Computed values

HfMoV2O8 in P2
functional: DFT-PBE
average nearest-neighbor distance at the 6-coordinate Mo site: 1.980 Å

rhombohedral NdAuAl4Ge2 in No. 166, (10-10) plane strained biaxially by -1%
functional: DFT-PBE
out-of-plane strain ε⊥ for the (10-10) orientation: 0.639 %

Ge2SbGaTe5 in P3m1, P3m1 order with 20% unlike pairs
functional: DFT (LDA)
density of states within about 0.4 eV of the Fermi energy: 0.394 states/eV per atom

CsCl-type TiRu, under uniaxial strain of -2.4% in the [110] direction
functional: DFT-r2SCAN
V/N: 14 Å^3/atom
observed: unstrained TiRu (Pm-3m): volume 14.47 Å³/atom (diffraction)

monoclinic Ni4In3Si3 in No. 6
functional: DFT-r2SCAN
density of states within about 0.2 eV of the Fermi energy: 0.398 states/eV per atom

rhombohedral Ta5NbN6 in No. 146, at 9 GPa
functional: DFT-PBEsol
density of states within about 0.4 eV of the Fermi energy: 0.244 states/eV per atom

alpha-Sn in Fd-3m
functional: DFT-PBE
compression modulus: 34 GPa
observed: bulk modulus 42.6 GPa (α (diamond cubic))

orthorhombic Fe3Co3Pt2 in No. 47, under uniaxial strain of +1.5% in the [100] direction
functional: DFT-PBEsol
remark: doubtful
average lateral strain: -0.598 %

α′-Ag3In in No. 221
functional: WC
avg. Fermi velocity vF: 11.75 10⁵ m/s

orthorhombic Fe2CoNi in No. 47, (100) plane strained biaxially by +2%
functional: DFT-PBE
magnetic moment: 1.8 Bohr magnetons per atom

hexagonal HgInSSe in No. 187
functional: r2SCAN+D3(BJ)
remark: doubtful: it includes the strain energy of another functional's geometry
ΔHf: -0.3 eV/atom

orthorhombic ScVGe4 in No. 22, (010) plane strained biaxially by +1%
functional: DFT (LDA)
density of states within about 0.2 eV of the Fermi energy: 0.475 states/eV per atom

rhombohedral AgCuCl2 in No. 160
functional: MS2
V/N: 22 Å^3/atom

glaserite-type K3NaSe2O8 in P-3m1
functional: SevenNet-0+D3(BJ) (machine-learned potential)
V/N: 16 Å^3/atom
observed: volume 16.29 Å³/atom (diffraction)

monoclinic Sc3InAlN5 in No. 8
functional: DFT-r2SCAN
hole conductivity effective mass (directional harmonic mean): 0.534 m_e

β-GaS in P63/mmc
functional: optB86b-vdW
calculated band-gap energy: 1.5 eV
observed: band gap 2.5 eV

orthorhombic WMoO5 in No. 38, (001) plane strained biaxially by +3.6%
functional: DFT-r2SCAN
density of states within about 0.2 eV of the Fermi energy: 0.446 states/eV per atom
average in-plane stress (tensile positive): 16.44 GPa

SrBi2Te4, 2D form
functional: HSE06@PBE
calculated band-gap energy: 1.8 eV

orthorhombic Si3GeSn2 in No. 44
functional: SCAN
ΔHf: 0.1 eV/atom

monoclinic ordered Ga0.25Al0.75As in No. 8
functional: DFT (LDA)
remark: doubtful
ε∞ (isotropic average): 10.33
polarization-averaged long-wavelength refractive index: 3.214
observed: Ga0.25Al0.75As (alloy, F-43m): refractive index 3.08 (film, at 1310 nm, m-line grating coupling)

hexagonal B3N2As in No. 187
functional: HSEsol
calculated band-gap energy: 0.3 eV

GeSiO4 in Cmmm, +1% biaxial strain in the (001) plane
functional: GW (G0W0@PBE)
calculated band-gap energy: 5.2 eV

orthorhombic BaPbZrHfO6 in No. 25, constrained to the BaPbZrTiO6 lattice
functional: DFT-PBEsol
electron effective mass: 0.56 m_e

rhombohedral ScSb3Se2Te4 in No. 160
functional: MACE-MPA-0+D3(BJ) (machine-learned potential)
elastic stiffness c44: 19.02 GPa
polycrystalline Poisson's ratio ν (Hill average): 0.274

trigonal ordered Hg0.5Zn0.5Se in No. 156, (0001) plane strained biaxially by +1.6%
functional: DFT-PBE
calculated band-gap energy: 0.0 eV

NiAs-type titanium monotelluride in No. 194
functional: DFT-PBE
density of states within about 0.2 eV of the Fermi energy: 0.723 states/eV per atom

ZnZrH6 in R-3m
functional: DFT-PBEsol
remark: doubtful
density of states within about 0.2 eV of the Fermi energy: 0.084 states/eV per atom

PdCrO3 in C2/c
functional: PBE+U
ΔHf: -1.3 eV/atom

TiMoSi4 in Amm2
functional: MS2
density of states within about 0.2 eV of the Fermi energy: 0.537 states/eV per atom

tetragonal Ba2PbSnO6 in No. 123
functional: DFT-PBE
V/N: 16 Å^3/atom

rhombohedral ordered Ge0.125Si0.875C in No. 160
functional: DFT-HSE06
calculated band-gap energy: 2.2 eV

tetragonal RbNb4O5F in No. 123
functional: DFT-r2SCAN
density of states within about 0.4 eV of the Fermi energy: 0.201 states/eV per atom